First-principles data

Calculations on Mn2CoAl2B2 [Cmmm] with r²SCAN yield a largest atomic magnetic moment of 2.34 Bohr magnetons, a saturation magnetisation μ_0M_s of 0.00 T and a magnitude of the spin polarisation P at the Fermi energy of 0.00 %.
With r2SCANh, we obtain for Cu3Nb2O8 [P-1] a largest atomic magnetic moment of 0.72 Bohr magnetons, a saturation magnetisation μ_0M_s of 0.00 T and an E(lowest non-FM order) − E(FM) of -6 meV per magnetic atom. In experiments on it, the ordered moment is 0.69 μB (triclinic, polar helicoidal magnetic phase, powder, for Cu, 1.6 K).
Calculations on Y3ReC3 [Cmcm] with r²SCAN (remark: the magnetic order is undecided) yield a largest atomic magnetic moment of 0.04 Bohr magnetons, a saturation magnetisation μ_0M_s of 0.05 T and a magnitude of the spin polarisation P at the Fermi energy of 2 %.
With r²SCAN, we obtain for FeTa2O6 [P4_2/mnm] (remark: the magnetic order is undecided) a largest atomic magnetic moment of 3.47 Bohr magnetons and a saturation magnetisation μ_0M_s of 0.45 T. As measured, it has an ordered moment of 4.08 μB (for Fe).
Calculations on Mn4FeGe3 [P-31m] with r²SCAN yield a largest atomic magnetic moment of 3.45 Bohr magnetons, a saturation magnetisation μ_0M_s of 1.58 T, a magnitude of the spin polarisation P at the Fermi energy of 15 % and an E(lowest non-FM order) − E(FM) of 90 meV per magnetic atom. When Mn0.8Fe0.2Ge0.6 (alloy, P63/mcm) is measured, the saturation moment per atom is 1.312 μB (Sucksmith balance).
Calculations on Gd3As2Te [P-3m1] with r2SCAN+rVV10 (remark: the magnetic order is undecided) yield a largest atomic magnetic moment of 7.06 Bohr magnetons, a saturation magnetisation μ_0M_s of 0.00 T, a magnitude of the spin polarisation P at the Fermi energy of 0.00 % and an E(lowest non-FM order) − E(FM) of -13 meV per magnetic atom.
With r2SCAN0, we obtain for Hf7Sn8TaF48 [I4/mmm] (remark: the magnetic order is undecided) a largest atomic magnetic moment of 0.39 Bohr magnetons and a saturation magnetisation μ_0M_s of 0.01 T.
Calculations on Hf4Co2In3Ga2 [C2/m] with r²SCAN yield a largest atomic magnetic moment of 1.22 Bohr magnetons, a saturation magnetisation μ_0M_s of 0.00 T, a magnitude of the spin polarisation P at the Fermi energy of 0.00 % and an E(lowest non-FM order) − E(FM) of -21 meV per magnetic atom.